* W (P6/mmm): HSE06 lowest zone-center optical phonon frequency (negative if imaginary) -279.0 1/cm
* MgSnTe (F-43m): LDA volume per atom 30.3 Å^3/atom
* SrLuAgSe3 (Cmcm): PBEsol computed Eg (direct) 1.510 eV
* MnZn3O4 (P-43m): PBEsol energy relative to the composition-weighted average of ZnO and MnO in their F-43m forms -20.37 meV/atom, νH 0.395, longitudinal wave speed cL in a polycrystal 5.789 km s⁻¹, shear sound speed (polycrystalline) 2.412 km s⁻¹, elastic-constant Debye temperature TD 354.6 K
* AgGa4AlS8 (P-42m): r²SCAN average electron effective mass 0.26 mₑ
* SC16 GaAs (Pa-3), +3% uniaxial strain along [001]: HSE06 computed band-gap energy 0.00 eV; vs measured: unstrained GaAs (F-43m): band gap = 1.42 eV (296 K, photoluminescence peak)
* Sr2AuO4 (I4/mmm): HISS computed band-gap energy 0.00 eV
* TaF4 (I4/mmm): LDA electronic density of states near the Fermi level (within about 0.4 eV) 0.515 states/eV per atom, highest Γ-point phonon frequency of the simulation cell 656.7 1/cm
* Zr4In3 (P6/mmm): HSE06 computed band-gap energy 0.00 eV
* La2LuScO6 (P21/c): PBEsol total (electronic + ionic) dielectric constant 31.6
* LiLaSTe (P3m1): MACE-MPA-0 (machine-learned potential) bulk elastic modulus 34 GPa
* AlB2 (P6/mmm), +1.2% uniaxial strain along [11-20]: MACE-MPA-0 (machine-learned potential) lowest zone-center optical phonon frequency (negative if imaginary) 236.2 1/cm